Computed values

PET-OMat-S (machine-learned potential) run on La2FeAlO6 [P4/mmm] finished: V/N = 11.3 Å³/atom
r2SCAN+rVV10 run on AlN [P-6m2] (remark: doubtful) finished: elastic stiffness c12 = 286.4 GPa
GGA-PBE run on CoNi3Si4 [Pm], under 8 GPa finished: V/N = 11.6 Å³/atom
optB88-vdW run on Si4GeC2Sn [Pm] finished: V/N = 17.1 Å³/atom
mBJ run on MgAl2HfO6 [P-3m1] (remark: doubtful) finished: harmonic average of the effective mass of holes over crystal directions = 2.622 m₀
GGA-PBE run on ordered SnS0.75Se0.25 [Imm2] (remark: doubtful: it includes the strain energy of another functional's geometry) finished: E_f = -0.43 eV atom⁻¹
LDA run on Li5AgCl6 [C2/m], under biaxial strain of -1% in the (010) plane finished: computed energy gap = 3.58 eV
GGA-PBEsol run on In6GaAlN8 [P3m1], -4.5% uniaxial strain along [0001], other dimensions held finished: applied uniaxial stress (σ > 0 for tension) = -12.00 GPa
MACE-MPA-0 (machine-learned potential) run on MgZn2SeTe2 [Cm] finished: V/N = 29.2 Å³/atom
PET-OMat-S (machine-learned potential) run on Re3B [Cmcm], +3% strain along the [010] axis, no transverse cell relaxation finished: energy relative to the unstrained structure = 16.57 meV/atom, applied uniaxial stress (σ > 0 for tension) = 13.71 GPa
GGA-PBE run on tantalum carbosulfide (Ta2CS2), two-dimensional (2D) nanosheet finished: electronic density of states near the Fermi level (within about 0.2 eV) = 0.275 states/eV per atom, mean in-plane stiffness (2D Young's modulus) = 213.9 N/m
HSE06 run on Sn2GeSiO8 [P2/m], (001)-plane biaxial strain: -3%, cell clamped out of plane finished: computed energy gap = 4.26 eV
revPBE run on CoNi3Cu8 [Pm-3m] finished: magnetic moment per atom = 0.15 μ_B/atom
GGA-PBE run on K3Cd2Cl7 [I4/mmm], under biaxial strain of -1.5% in the (100) plane finished: cell parameter along the c axis = 25.57 Å, calculated density = 2.764 g/cm³, ⟨dNN⟩ = 2.754 Å, distance from cadmium to the closest atom in its first coordination shell = 2.542 Å, longest Cd bond length in the first coordination shell = 2.670 Å, strain along the (100) plane normal = 0.969 %
GGA-PBEsol run on MgZrRuIn [P4mm], +3% uniaxial strain along [110] finished: average strain perpendicular to the loading direction = -1.098 %
rVV10 run on ordered Sn1.5Si0.5C [P3m1], under biaxial strain of +2.4% in the (0001) plane finished: V/N = 20.6 Å³/atom
PET-OMat-S (machine-learned potential) run on MnCd2ZnO4 [P3m1] (remark: without LO-TO splitting) finished: maximum zone-center phonon frequency (no LO-TO splitting) = 516 cm^-1
r²SCAN run on Ti [P6/mmm] (remark: doubtful: the average over energy may be far from the value at the Fermi level itself, and can even change the other way) finished: electronic density of states near the Fermi level (within about 0.2 eV) = 0.796 states/eV per atom
GGA-PBEsol run on In4PAsSb2 [Cm], under biaxial strain of +3% in the (001) plane finished: V/N = 31.6 Å³/atom
LDA run on AgSb2Au [Cmmm], under 1.5 GPa finished: electronic density of states near the Fermi level (within about 0.2 eV) = 0.385 states/eV per atom, average band velocity magnitude at EF = 12.23 10⁵ m/s
PW91 run on lanthanum scandate (LaScO3) [P3m1] (remark: doubtful: the cell is unstable against strain in DFT) finished: elastic stiffness c11 = 183.0 GPa, elastic stiffness c12 = 138.4 GPa, elastic stiffness c13 = 65.97 GPa, elastic stiffness c33 = 114.2 GPa, elastic stiffness c44 = 54.60 GPa
LDA+U run on BaSrCrBiS6 [F-43m] finished: electronic density of states near the Fermi level (within about 0.2 eV) = 0.827 states/eV per atom, near-EF spin polarization = 1.96 %, largest local spin magnetic moment μ_spin = 2.969 μ_B
GGA-PBEsol run on ordered Zn0.5Cd0.5O [P4/mmm], under biaxial strain of +2.4% in the (100) plane finished: electronic density of states near the Fermi level (within about 0.2 eV) = 0.100 states/eV per atom, energy relative to the unstrained structure = 9.316 meV/atom, average of the two in-plane principal stresses (tension taken as positive) = 5.358 GPa
LDA run on InGaAl2P4 [R3m], uniaxial strain ε = +1.5% along [0001] finished: harmonic average of the effective mass of holes over crystal directions = 0.327 m₀
LDA run on Co2PdPtCu4 [P4mm] (remark: doubtful: it includes the strain energy of another functional's geometry) finished: E_f = 0.09 eV atom⁻¹
HSE06@PBE run on magnesium silicon arsenide (MgSiAs2) [Pna21] finished: computed lowest direct band-gap energy E_dir = 2.269 eV; vs lab value: MgSiAs2 (I-42d): band gap 1.83 eV
PBE+D3(BJ) run on ordered WS0.5Se1.5 [P3m1], uniaxial strain ε = -1% along [1-100] (remark: without LO-TO splitting) finished: maximum zone-center phonon frequency (no LO-TO splitting) = 414 cm^-1
GGA-PBEsol run on La2RuGaO6 [P4/mmm] finished: E_f = -2.40 eV atom⁻¹
Tersoff (force field) run on Ge5Si [P3m1], (11-20)-plane biaxial strain: +2.25%, cell clamped out of plane finished: energy relative to the unstrained structure = 13.22 meV/atom, average of the two in-plane principal stresses (tension taken as positive) = 4.035 GPa
GGA-PBE run on Pd2Ni2GeSi3 [Pm] finished: electronic density of states near the Fermi level (within about 0.2 eV) = 0.327 states/eV per atom
GW (G0W0@PBE) run on Janus SnSSe [P3m1] finished: computed energy gap = 1.28 eV; vs lab value: SnSSe (alloy, P-3m1): band gap 1.59 eV (nanostructure, diffuse reflectance)
GGA-PBEsol run on KLaHfSnO6 [P4mm], +1.2% biaxial strain in the (001) plane finished: cell parameter a = 4.113 Å, cell parameter along the c axis = 8.110 Å, calculated density = 6.915 g/cm³, ⟨dNN⟩ = 2.198 Å, distance from oxygen to the closest atom in its first coordination shell = 2.010 Å, longest O bond length in the first coordination shell = 2.079 Å